DFT results

* Fe6GaSn [P4/mmm]: DFT (LDA) calculated band gap 0.00 eV
* GaVS2Se2 [P2/m], +1.8% shear strain between [010] and [100]: PBE+D3(BJ) magnetic moment per atom 0.06 μB/atom
* Mg5ZnO6 [C2/m], +1.5% equibiaxial strain in (010): DFT-PBE E_strained − E_unstrained 4.391 meV atom⁻¹, average of the two in-plane principal stresses (tension taken as positive) 5.028 GPa
* HgCdSeTe [R3m], cell parameters taken from HgZnSeTe: PBE0 calculated minimum direct band gap 1.064 eV
* calcite-type SrCO3, uniaxial [1-100] strain of -3%: DFT-r2SCAN average volume per atom 14.4 Å^3/atom [lab value: unstrained SrCO3 (Pnma): volume 12.84 Å³/atom (diffraction)]
* SiGe [P63/mmc]: DFT-r2SCAN (remark: doubtful: it includes the strain energy of another functional's geometry) energy relative to the I-4m2 phase 23.62 meV atom⁻¹
* Si7C [P-43m]: Tersoff (force field) average volume per atom 17.0 Å^3/atom
* LuSnPBr [R3m], +1.5% strain along [0001], no Poisson relaxation: rVV10 ⟨dNN⟩ 2.813 Å, smallest first-neighbour distance of bromine 2.925 Å, maximum first-shell bond length around bromine 2.925 Å
* HfSnSe2Te2, 2D sheet: MACE-MPA-0 (machine-learned potential) E_form -0.67 eV atom⁻¹
* Mg3ZnO4 [P4/mmm]: DFT-HSE06 calculated minimum direct band gap 4.987 eV
* Ni2OSI2 [Pmm2], +3.6% shear strain between [010] and [001]: LDA (VWN) DOS within ~0.2 eV of EF 0.546 states/eV per atom
* Au2SnBi [P-6m2]: MACE-MPA-0 (machine-learned potential) c44 16.19 GPa, VRH Poisson's ratio 0.415, longitudinal sound velocity vl (polycrystalline) 2.655 km/s, polycrystalline transverse sound velocity 1.014 km/s, θD^el 116.9 K
* BaSr2VAs3 [Cmce]: DFT-PBE highest spin moment of any atom 1.750 Bohr magnetons
* GeSi3O8 [Pmmm], uniaxial [001] strain of -0.5%: DFT-PBEsol calculated band gap 3.94 eV
* CsVBr3 [P63/mmc]: DFT-PBE highest spin moment of any atom 2.596 Bohr magnetons [lab value: ordered moment 1.8 μB (CsNiCl3 type, for V, extrapolated to 0 K, neutron diffraction)]
* VGe3 [Pm-3n], uniaxial [111] strain of +0.75%: DFT-PBEsol DOS within ~0.2 eV of EF 0.551 states/eV per atom, highest spin moment of any atom 1.303 Bohr magnetons, E_strained − E_unstrained -0.065 meV atom⁻¹, σ_uniaxial (tensile > 0) -0.087 GPa